DFT results

We ran r²SCAN on a 2D sheet of GeBiSbTe₄ (R3m, rhombohedral) (N = 2 layers) (remark: doubtful) and found that its valence band maximum below the vacuum level is 4.83 eV.
We ran GGA-PBEsol on the (100) facet of zirconium germanate (ZrGeO₄) (C2/m, monoclinic) (film thickness 5.6 Å) and found that its valence band maximum below the vacuum level is 6.55 eV.
When the (010) surface of BaAu2PbO4 (C2/m) (7.6 Å film) is calculated with revPBE, the valence band maximum below the vacuum level is 4.39 eV.
In experiments on the (110) surface of AlSb (F-43m), the ionisation energy is 5.22 eV ((110) face). We ran rVV10 on the (110) facet of aluminum antimonide (AlSb) (film thickness 4.4 Å) and found that its valence band maximum below the vacuum level is 5.19 eV.
When the (100) surface of AlNO4 (I-4) (4.6 Å film) is calculated with PBE0@PBE, the valence band maximum below the vacuum level is 9.41 eV.
When ordered ZnSe₀.₅Te₀.₅(11-20) surface (P3m1, trigonal) (film thickness 4.2 Å) is calculated with r²SCAN, the valence band maximum below the vacuum level is 6.04 eV.
When a 2D sheet of tin carbide (SnC) is calculated with HSE, the valence band maximum below the vacuum level is 4.94 eV.
We ran WC on GaAl₂Sb₃(11-20) surface (P3m1, trigonal) (film thickness 8.7 Å) and found that its valence band maximum below the vacuum level is 4.67 eV.